Computed values

HfAgZn6 (#123) by HSE06 -> density of states within about 0.2 eV of the Fermi energy 0.238 states/eV per atom
MnCo2Fe8 (#12) by PBEsol+DMFT -> largest lasting magnetic moment of any d shell in the paramagnetic regime 1.885 Bohr magnetons, highest instantaneous on-site magnetic moment of the d electrons 2.658 Bohr magnetons
RuCo4NiGa2 (R-3m) by OFR2 -> magnetization M 0.95 μB per atom
Ag2SnSbTe4 (P2/m) by PBEsol -> density of states within about 0.2 eV of the Fermi energy 0.269 states/eV per atom
Li3PdGa2Al3 (#189) by PET-MAD-S 1.6 (machine-learned potential) -> E_form -0.43 eV atom⁻¹
Sc2S2Te (P-3m1) by HSE06 -> calculated Eg^dir 2.061 eV
KNbO3 (#99) by PET-OMAD-S+D3(BJ) (machine-learned potential) -> volume per atom 12.6 Å³/atom; vs measured: volume 12.98 Å³/atom (diffraction)
MgCdZnSe3 (P63mc) by evGW0@r2SCAN -> calculated E_gap 2.45 eV
C5H8BrIN2OSe (#2) by r2SCAN+D3(BJ) -> B0 12 GPa
UNi2In (Fm-3m) by PBEsol -> B0 155 GPa
Fe2PtAl3 (#123), uniaxial strain ε = +1% along [100] by SOGGA -> magnetization M 0.09 μB per atom
SrAg2S2 (#141) by HSE06 -> calculated Eg^dir 3.103 eV